Computed values

AM05 run on almandine (Fe3Al2Si3O12) finished: spin moment of Fe = 3.44 μB
vdW-DF-cx run on FeAl (space group Pm-3m) finished: spin moment of Fe = 0.71 μB; vs experiment: ordered moment = 0 μB (for Fe)